formula  symmetry  measured  theory  result
alpha-manganese orthosilicate  -  formation enthalpy = -1730.5 kJ/mol (298 K)  r2SCAN  E_f -2.4 eV atom⁻¹
FeB-type YNi  -  -  rVV10  E_f -0.5 eV atom⁻¹
nickel sulfate  Cmcm  a = 5.155, b = 7.842, c = 6.338 Å (diffraction, on the paper's own axes)  BEEF-vdW  unit cell dimension a 5.233 Å; b 7.983 Å; c-axis lattice parameter 6.479 Å
hexagonal close-packed yttrium  -  shear modulus = 25.5 GPa (α), Young's modulus = 66.29 GPa, Poisson's ratio = 0.24 (polycrystal, 298 K), C11 = 77.9 GPa (hcp, single crystal, 300 K), C12 = 28.5 GPa (single crystal, 300 K), C13 = 21 GPa (hcp, single crystal, 300 K)  HSE06  G (polycrystalline average) 31.1 GPa; polycrystalline elastic modulus E 75.0 GPa; isotropic Poisson's ratio 0.206; elastic stiffness constant C11 86.0 GPa; elastic stiffness constant C12 29.5 GPa; elastic stiffness constant C13 15.2 GPa
barium zinc oxysulfide  Cmcm  -  PBE+D3  E_f -1.9 eV atom⁻¹
KZn4(BO3)3  P2/c  -  vdW-DF3-opt2  calculated min. direct gap 2.84 eV
gamma-silicon nitride  -  formation enthalpy = -776 kJ/mol (powder, oxide melt drop solution calorimetry)  MS2  E_f -1.0 eV atom⁻¹
TlHgCl3  Pnma  a = 9.16, b = 4.355, c = 14.04 Å (powder X-ray diffraction, on the paper's own axes)  SCAN  unit cell dimension a 9.265 Å; b 4.381 Å; c-axis lattice parameter 13.898 Å